Calculated properties

r2SCAN run on ordered ZnS0.5Se0.5 (P3m1), -2.4% biaxial strain parallel to (0001) finished: strain normal to the (0001) plane = 1.490 %
PBE run on ZnAl (R-3m) (remark: without LO-TO splitting) finished: top optical phonon = 268 cm⁻¹
PBEsol run on α-Ti (P6_3/mmc), -0.8% biaxial strain parallel to (10-10) finished: density of states within about 0.2 eV of the Fermi level = 1.019 states/eV per atom, mean Fermi velocity = 2.668 10⁵ m/s
PBE+D3(BJ) run on SnSSe (P-3m1), at the lattice parameters of ZrSSe finished: bulk modulus = 44 GPa
PBEsol run on FeTaO4 (F222) finished: largest spin moment on one atom = 3.691 μB [expt.: FeTaO4 (P42/mnm): ordered moment 2.96 μB (for Fe, 77 K)]
PBE run on CoNi2Si6 (P-3m1), +1.5% biaxial strain parallel to (0001) finished: lattice constant a = 3.878 Å, lattice constant c = 9.269 Å, density = 4.744 g/cm³, mean distance to the nearest neighbour = 2.325 Å, shortest distance from Co to its first shell of neighbours = 2.284 Å, longest distance from Co to its first shell of neighbours = 2.349 Å
PBE run on TaMoN (P4/nmm) finished: volume = 12 Å³ per atom [expt.: volume 12.34 Å³/atom (diffraction)]
PET-MAD-S 1.6 (machine-learned potential) run on ordered Ga0.6Al0.4P0.4Sb0.6 (Imm2) finished: volume = 25 Å³ per atom
PBE run on wurtzite MgTe finished: theoretical band gap = 2.5 eV [expt.: band gap 3.49 eV (β, wurtzite, direct)]
r2SCAN run on Ge2SnN4 (Pm) finished: mean electron mass = 0.20 electron masses
PBEsol run on GdRu3Si2 (P6/mmm) finished: net moment = 1.1 μB per atom
r2SCAN run on Ag2CoAl (P4/mmm), 6 GPa finished: volume = 14 Å³ per atom